First-principles data

DFT-r2SCAN run on CrF2 in P21/c finished: net magnetic moment μ = 1.33 μB per atom
r2SCAN+U run on NiCs3O4 in I-42m finished: crystal density = 4.51 g/cm^3
DFT-HSE06 run on NbCu2NaS4 in Ama2 finished: calculated smallest direct gap = 2.71 eV
DFT-r2SCAN run on MgK2Ge4 in F-43m finished: E_f = -0.15 eV per atom
vdW-DF3-opt2 run on AuEr2Cl7 in C2 finished: volume = 28.4 Å³/atom
DFT-r2SCAN run on Ni3TeO6 in R3 finished: bulk modulus K = 185 GPa
r2SCAN0 run on Li4RbF5 in Cmmm finished: calculated band gap = 10.96 eV
DFT-r2SCAN run on InPt2HfY in P42/mnm finished: E_f = -1.08 eV per atom
r2SCAN+rVV10 run on CrI2 in P-31m finished: E_f = -0.53 eV per atom; vs measured: CrI2 (phase not stated): formation enthalpy = -156.9 kJ/mol, or -0.5421 eV/atom (298 K)
DFT-r2SCAN run on ZnCu2Hf in Fm-3m finished: net magnetic moment μ = 0.00 μB per atom
DFT-r2SCAN run on RhZr3O in Cmcm finished: net magnetic moment μ = 0.00 μB per atom
HSEsol run on CdKP in P63/mmc finished: calculated smallest direct gap = 1.03 eV, crystal density = 3.73 g/cm^3, energy relative to the most stable decomposition products = 17 meV/atom
r2SCAN+rVV10 run on K2O2 in Cmce finished: net magnetic moment μ = 0.00 μB per atom
r2SCAN+rVV10 run on Ba3Gd2Th5As10 in R-3m (remark: the magnetic order is undecided) finished: largest atom-resolved magnetic moment = 7.06 μ_B, magnetization = 0.00 T, absolute spin polarisation at the Fermi level = 0.0 %, energy change from FM to the most stable non-FM ordering = -1 meV per magnetic atom
DFT-r2SCAN run on HgPtPd4Gd2 in P4/mmm finished: shear modulus μ = 44 GPa, elastic modulus = 119 GPa
r2SCAN+rVV10 run on CuCl2 in Pnnm (remark: the magnetic order is undecided) finished: largest atom-resolved magnetic moment = 0.58 μ_B, magnetization = 0.18 T, energy change from FM to the most stable non-FM ordering = -0.2 meV per magnetic atom; vs measured: CuCl2 (monoclinic layered, C2/m): ordered moment = 0.5 μB (for Cu, 2 K, neutron powder diffraction)